First-principles data

HSE run on PbNi(SeO3)2 [#62] finished: largest sphere-integrated Ni moment magnitude = 1.73 μB
HSE run on KFe(CO3)(PO4) [P21] finished: largest sphere-integrated Fe moment magnitude = 3.87 μB, largest sphere-integrated O moment magnitude = 0.17 μB
HSE run on Tb5V2O12 [P-1] (remark: 4f moments left out) finished: largest sphere-integrated V moment magnitude = 0.40 μB
HSE run on PbNiIn2O6 [#146] finished: largest sphere-integrated Ni moment magnitude = 1.72 μB
HSE run on KTi3Si2O(PO4)6 [#163] finished: largest sphere-integrated Ti moment magnitude = 0.38 μB
HSE run on Cr6O11 [#2] finished: largest sphere-integrated Cr moment magnitude = 2.20 μB, largest sphere-integrated O moment magnitude = 0.30 μB
HSE run on atacamite Cu2(OH)3Cl finished: largest sphere-integrated Cu moment magnitude = 0.78 μB
HSE run on AgCu4(AsO4)3 [#15] finished: largest sphere-integrated Cu moment magnitude = 0.79 μB
HSE run on Fe(NH3)2PO4 [P21/c] finished: largest sphere-integrated Fe moment magnitude = 4.07 μB
HSE run on maricite NaMnPO4 [#62] finished: largest sphere-integrated Mn moment magnitude = 4.20 μB
HSE run on MgFe11O18 [#1] finished: largest sphere-integrated Fe moment magnitude = 3.95 μB, largest sphere-integrated O moment magnitude = 0.14 μB
HSE run on ZnPdF5 [#15] finished: largest sphere-integrated Pd moment magnitude = 0.59 μB
HSE run on MgCrF6 [#149] finished: largest sphere-integrated Cr moment magnitude = 1.64 μB
HSE run on Bi2ScCrO6 [#14] finished: largest sphere-integrated Cr moment magnitude = 2.47 μB
HSE run on KMnF3 [Pnma] finished: largest sphere-integrated Mn moment magnitude = 4.26 μB [expt.: ordered moment 4.8 μB (for Mn, 10 K, neutron powder diffraction)]
HSE run on YNiF6 [#2] finished: largest sphere-integrated Ni moment magnitude = 0.84 μB
HSE run on FeSnF4 [#14] finished: largest sphere-integrated Fe moment magnitude = 3.44 μB
HSE run on MgMnP2O7 [#2] finished: largest sphere-integrated Mn moment magnitude = 4.14 μB
HSE run on Ba2AuN2 [#15] finished: largest sphere-integrated N moment magnitude = 0.23 μB
HSE run on PdRhTeO6 [#163] finished: largest sphere-integrated Pd moment magnitude = 0.65 μB
HSE run on BaIrF6 [#148] finished: largest sphere-integrated Ir moment magnitude = 0.54 μB
HSE run on TlMnInF6 [#163] finished: largest sphere-integrated Mn moment magnitude = 4.29 μB
HSE run on K2CrH2F8 [#14] finished: largest sphere-integrated Cr moment magnitude = 1.63 μB
HSE run on BaMgMnF7 [#14] finished: largest sphere-integrated Mn moment magnitude = 3.24 μB